Simulation summary

AuCuSi [F-43m], (110) surface, 8.1 Å film by SevenNet-0 (machine-learned potential) -> surface energy 0.62 J m⁻²
rhombohedral Sc4Au3Ge [R-3m] by r²SCAN -> DOS within ~0.2 eV of E_F 0.550 states/eV per atom
monoclinic VNbO4 [C2/c], (110) slab, 8.8 Å film by r²SCAN+D3(BJ)-ATM -> largest on-site spin moment 1.600 μ_B
monoclinic I [P2/c], neutral lattice vacancy (site 1 of 2), 32-atom cell, from the pure elements by PBEsol+D3 (remark: doubtful: it includes the strain energy of another functional's geometry) -> defect formation enthalpy ΔH_f 0.94 eV
IrCo14Pt [P4/mmm] by GGA-PBEsol -> unit-cell edge length a 5.005 angstrom, c lattice constant 7.034 angstrom
orthorhombic La2Rh3PtP4 [C222] by GGA-PBEsol -> DOS within ~0.4 eV of E_F 0.515 states/eV per atom
trigonal MoVS3Se [P3m1], neutral missing sulfur atom (site 3 of 6), 36-atom cell by PBEsol+DMFT -> long-time d-shell moment in the paramagnet (maximum over sites) 0.597 μ_B, maximum instantaneous local moment of a d shell 1.868 μ_B
monoclinic Cd5ZnO6 [C2/m], arsenic dopant on an oxygen site (site 1 of 2), 1 in 18 by HSE -> theoretical largest spacing between adjacent energy levels near the Fermi level 0.380 eV, theoretical ε(lowest unoccupied) − ε(highest occupied) 0.000 eV [lab value: Cd5ZnO6 (alloy, Fm-3m): band gap = 1.09 eV (film, ARPES)]
triclinic FePO4 [P-1], neutral missing oxygen atom (site 3 of 4), 36-atom cell by GGA-PBEsol -> net spin magnetization integrated over the cell 0.000 μ_B, largest on-site spin moment 3.782 μ_B
rhombohedral La2GeI2 [R-3m], two-dimensional crystal, 2 layers by HISS -> theoretical direct gap E_g,dir 0.943 eV, orientationally averaged effective hole mass (harmonic average) 0.599 m₀
Ti5In6 [Immm], (001) surface, 19.8 Å film by GGA-PBEsol -> surface energy 1.48 J m⁻²
SrNi6P2 [P4/mmm], neutral P vacancy, 36-atom cell, from the pure elements by r²SCAN -> defect formation enthalpy ΔH_f 2.81 eV
La5Co2Ge [Fmmm], neutral Ge-on-Co antisite, 32-atom cell by GGA-PBEsol -> DOS within ~0.4 eV of E_F 0.940 states/eV per atom
rhombohedral Mo6Cr7 [R-3m], (10-11) slab, 4.1 Å film by SevenNet-0 (machine-learned potential) -> surface energy 2.65 J m⁻²
Ga4AlN2P3 [R3m], (11-20) surface, 7.2 Å film by SCAN+rVV10 -> CBM depth below vacuum 4.28 eV
Cs2LiFeCl6 [Fm-3m], (110) surface, 14.1 Å film by HSE12s (remark: not the ground state) -> CBM depth below vacuum 4.59 eV